Cr$_{2}$O$_{2}$BrCl, 2D sheet; DFT (PBEsol); highest spin moment of any atom 2.375 Bohr magnetons; alloy formation energy referenced to the corresponding CrOBr and CrOCl sheets -1.791 meV atom⁻¹
dinickel trioxide (Ni$_{2}$O$_{3}$) in R$\bar{3}$c; HSE06 hybrid DFT; highest spin moment of any atom 1.177 Bohr magnetons
rutile-type vanadium difluoride, under +0.5% of biaxial strain in the (001) plane; DFT (PBEsol); highest spin moment of any atom 2.587 Bohr magnetons
CdMnS$_{2}$ in Pmn2$_{1}$, (100) facet, 8.2 Å film; DFT (PBEsol); highest spin moment of any atom 4.232 Bohr magnetons
KFeSe$_{2}$ in C2/c; r2SCAN+rVV10; highest spin moment of any atom 3.334 Bohr magnetons [experiment: ordered moment 3 μB (for Fe, moment perpendicular to chain)]
MnFeP2S6 in C2; HSEsol; highest spin moment of any atom 4.408 Bohr magnetons
Rb3Mn2Cl7 in I4/mmm; DFT (PBE); highest spin moment of any atom 4.365 Bohr magnetons [experiment: ordered moment 4.3 μB (Sr3Ti2O7 type, for Mn, along c, precipitated from solution, neutron diffraction)]
Cr$_{2}$ICl$_{5}$, 2D sheet; DFT (PBE); highest spin moment of any atom 2.898 Bohr magnetons
TaNbCo4 in F-43m; DFT (PBEsol) (remark: doubtful); highest spin moment of any atom 0.192 Bohr magnetons
chromium sulfur bromide (CrSBr) in Pmmn, 2D sheet, 1 layer; DFT-LDA; highest spin moment of any atom 3.135 Bohr magnetons
CuCrBr$_{4}$ in P2/m; HSE06 hybrid DFT; highest spin moment of any atom 3.008 Bohr magnetons
manganese trichloride (MnCl$_{3}$) in P3$_{2}$12, 2D sheet, 2 layers; r2SCAN+rVV10 (remark: not the ground state); highest spin moment of any atom 3.601 Bohr magnetons
AlVSe$_{2}$S$_{2}$ in Pm, 2D sheet, 1 layer; PBE+D3(BJ); highest spin moment of any atom 0.466 Bohr magnetons
tetragonal Sr₂CuTeO₆ (strontium copper tellurate) in I4/m, #87; PBEsol+D3; highest spin moment of any atom 0.600 Bohr magnetons [experiment: ordered moment 0.69 μB (tetragonal double perovskite, powder, for Cu, 1.5 K, neutron diffraction)]
ScBi$_{2}$FeO$_{6}$ in R3; r2SCAN+rVV10 (remark: not the ground state); highest spin moment of any atom 3.868 Bohr magnetons
MnPBr in Pca2$_{1}$, (100) facet, 5.8 Å film; DFT (PBE) (remark: not the ground state); highest spin moment of any atom 2.999 Bohr magnetons
CdZnSiO$_{4}$ in I2$_{1}$2$_{1}$2$_{1}$, Si-site Al, 1 in 4; TPSS; highest spin moment of any atom 0.158 Bohr magnetons
CuZn2As2O8 in P-1, (001) surface, 18.8 Å film; DFT (PBEsol); highest spin moment of any atom 0.609 Bohr magnetons
manganochromite (Cr$_{2}$MnO$_{4}$); TPSS (remark: not the ground state); highest spin moment of any atom 4.352 Bohr magnetons
NaBa3Ru2O9 in P63/mmc; DFT-LDA (remark: not the ground state; doubtful: the moment doesn't fit the electron count, so bands are partly filled on this k-mesh); highest spin moment of any atom 0.826 Bohr magnetons
ScGa$_{3}$Al$_{2}$N$_{6}$ in Cm, neutral Ga monovacancy (site 3 of 3), 36-atom cell; DFT (PBE); highest spin moment of any atom 0.457 Bohr magnetons
BaFe$_{2}$PbO$_{6}$ in P4/mmm; HSE06 hybrid DFT; highest spin moment of any atom 3.687 Bohr magnetons
MnPtSe3S, sheet; r2SCAN meta-GGA; highest spin moment of any atom 3.231 Bohr magnetons
B2 CoFe; LAK; highest spin moment of any atom 3.108 Bohr magnetons [experiment: ordered moment 3 μB (CuZn type, for Fe, ordered state)]
Rb$_{2}$MnTe$_{2}$ in C2/c, neutral interstitial H atom, 30-atom cell; DFT (PBEsol) (remark: doubtful: the result may have an error that comes from the set-up or the analysis); highest spin moment of any atom 3.085 Bohr magnetons
nickel monoxide (NiO) in R$\bar{3}$m; DFT (PBEsol); highest spin moment of any atom 1.297 Bohr magnetons [experiment: ordered moment 2 μB (rhombohedral, for Ni, neutron diffraction)]
CrBr$_{2}$Cl, 2D sheet; HSE06 hybrid DFT; highest spin moment of any atom 2.805 Bohr magnetons
VCrP2Se8 in C2, sheet, 1 layer; r2SCAN+rVV10; highest spin moment of any atom 2.911 Bohr magnetons
zinc tin nitride (ZnSnN$_{2}$) in R3m, neutral Zn antisite on the Sn site, 28-atom cell; DFT-LDA; highest spin moment of any atom 0.000 Bohr magnetons
K$_{2}$MnS$_{2}$ in Ibam; DFT (PBEsol); highest spin moment of any atom 4.155 Bohr magnetons [experiment: ordered moment 2.279 μB (orthorhombic K2MnS2 type, single crystal, for Mn, 4 K, single-crystal neutron diffraction)]
1T-chromium ditelluride, 2D sheet, 2 layers; HSE06 hybrid DFT; highest spin moment of any atom 3.212 Bohr magnetons
Sr2LaFeO6 in R-3; DFT (PBE); highest spin moment of any atom 2.433 Bohr magnetons